Simulation summary

With PBEsol, we obtain for La$_2$Ir$_3$GaSi$_4$ (P-4m2, no. 115) (at 6 GPa) a N(E) within ~0.2 eV of E$_F$ of 0.634 states/eV per atom.
Calculations on CaMgMnGa$_2$ (P4/mmm, no. 123) with PBEsol yield a N(E) within ~0.2 eV of E$_F$ of 0.468 states/eV per atom, a spin polarisation in the vicinity of the Fermi level of -47.98 % and a highest spin magnetic moment among all atomic sites of 0.772 Bohr magnetons.
Calculations on Ta$_2$Cr$_3$C$_2$N$_3$ (P3m1, no. 156) (-1.5% biaxial strain in the (0001) plane) with rSCAN yield a N(E) within ~0.2 eV of E$_F$ of 0.229 states/eV per atom.
With r2SCAN, we obtain for RhCu6 (R-3m) a N(E) within ~0.2 eV of E$_F$ of 0.346 states/eV per atom.
With r2SCAN, we obtain for Co$_2$Pt$_3$Ni$_2$ (I4mm, no. 107) (+2.4% uniaxial strain along [110]) (remark: doubtful: the cells may be in different spin or electronic states, so their differences needn't come from the stated change) a N(E) within ~0.2 eV of E$_F$ of 0.932 states/eV per atom, a spin polarisation in the vicinity of the Fermi level of -63.88 %, a highest spin magnetic moment among all atomic sites of 2.206 Bohr magnetons, a strain-induced change in total energy of 4.381 meV/atom and a uniaxial stress (tension positive) of 3.613 GPa.
With optB88-vdW, we obtain for TaW$_2$Al$_5$ (P4/mmm, no. 123) a N(E) within ~0.2 eV of E$_F$ of 0.699 states/eV per atom.
With rSCAN, we obtain for fct CoPt (+1.5% biaxial strain in the (001) plane) a N(E) within ~0.2 eV of E$_F$ of 0.824 states/eV per atom, a mean carrier speed at the Fermi energy of 4.239 10⁵ m/s, a spin polarisation in the vicinity of the Fermi level of -64.96 %, a highest spin magnetic moment among all atomic sites of 2.172 Bohr magnetons, a strain-induced change in total energy of 6.505 meV/atom and an average in-plane normal stress (+ tensile, − compressive) of 4.860 GPa. Measurements on CoPt (P4/mmm) find an ordered moment of 1.7 μB (for Co, on a powder).
Calculations on Ti$_4$AlSiC$_2$ (P-6m2, no. 187) with r2SCAN yield a N(E) within ~0.2 eV of E$_F$ of 0.374 states/eV per atom.
With r2SCAN, we obtain for hexagonal TiB$_2$ a N(E) within ~0.2 eV of E$_F$ of 0.134 states/eV per atom, a polycrystalline shear modulus in the Voigt-Reuss-Hill approximation of 268.4 GPa, a VRH-averaged elastic modulus E of 599.5 GPa, a c$_{11}$ of 678.9 GPa, a c$_{12}$ of 66.19 GPa and a c$_{13}$ of 103.3 GPa. In experiments on it, the shear modulus is 263 GPa, the Young's modulus is 565 GPa (polycrystal, 293 K, evaluated trend of published measurements), the C11 is 654.4 GPa (single crystal, 300 K), the C12 is 48.98 GPa (single crystal, 300 K) and the C13 is 95.25 GPa (single crystal, 300 K).
Calculations on SnHfMoS$_6$ (P3m1, no. 156) (at 6 GPa) with rev-vdW-DF2 yield a N(E) within ~0.2 eV of E$_F$ of 0.204 states/eV per atom.
With r2SCAN+rVV10, we obtain for V$_3$MoN$_2$ (P3m1, no. 156) a N(E) within ~0.2 eV of E$_F$ of 0.607 states/eV per atom.
With rVV10, we obtain for Zr2InN (P63/mmc) (+1% uniaxial strain along [0001]) a N(E) within ~0.2 eV of E$_F$ of 0.424 states/eV per atom, a strain-induced change in total energy of 0.837 meV/atom and a uniaxial stress (tension positive) of 1.658 GPa.